Crystal & Symmetry & System & Functional & Remark & Result & experiment \\
\hline
MoO₃ (molybdic anhydride) & No. 198 & - & r²SCAN & - & bulk modulus 26 GPa & - \\
Si₂AsPCl₂ & No. 143 & - & r²SCAN & - & bulk modulus 9 GPa & - \\
β-divanadium pentoxide & - & - & HSE & - & calculated band gap 2.90 eV & V2O5 (orthorhombic Pmmn): optical gap = 2.11 eV (powder, 300 K, UV-vis diffuse reflectance) \\
Tb2Ge2O7 & P41212 & - & r²SCAN+rVV10 & 4f moments left out & net magnetic moment 0.00 μB/atom & - \\
Ba₃ScPt₂Zn₂O₃ & No. 129 & - & r²SCAN & - & density 7.68 g/cm³; energy above competing phases 38 meV/atom; cohesive energy 4.99 eV/atom; states at Fermi level 0.11 per eV per atom & - \\
Cu₄In₃Si₄BS₁₆ & No. 81 & - & r²SCAN & - & net magnetic moment 0.00 μB/atom & - \\
LuIr₄B₄ (100) & No. 86 & - & RPBE & - & adsorption energy of C by RPBE 2.51 eV & - \\
NaNi₁₈CuIn₄₁ & No. 1 & - & r²SCAN & - & net magnetic moment 0.00 μB/atom & - \\
HfTa2C3 & Pmmn & - & r²SCAN & - & density 13.89 g/cm³; energy above competing phases -2 meV/atom; cohesive energy 8.37 eV/atom; states at Fermi level 0.11 per eV per atom & - \\
La₂O₂(O₂) & No. 12 & - & r²SCAN & - & density 6.11 g/cm³; energy above competing phases -67 meV/atom; cohesive energy 6.34 eV/atom & - \\
Zr₂TiSi₂ & No. 127 & - & r²SCAN & - & largest atomic moment 0.78 μB; magnetisation 0.00 T; size of the spin polarisation at Fermi level 0.00 %; lead of parallel spins over the best other order -31 meV per magnetic atom & - \\
MgZrN₂ & No. 141 & - & r²SCAN & - & volume 11.4 Å³/atom & - \\
NiCuZn₂ & No. 225 & - & r²SCAN & - & volume 12.0 Å³/atom & - \\
PbCd₃Si₂O₉ & No. 14 & - & r²SCAN & - & density 6.38 g/cm³; energy above competing phases 24 meV/atom; cohesive energy 4.66 eV/atom & - \\
Ti₂Ni₄Pd₅Al (113) & No. 123 & ISPIN = 1 & r²SCAN & - & surface energy 1.98 J/m2 & - \\
TiSi₅O₁₂ & No. 5 & point defect Hᵢ & derived from HSE06, and from the study of a defect (r²SCAN, against HSE06's band edges) & - & formation energy of H⁺ at hydrogen's donor level 2.21 eV & - \\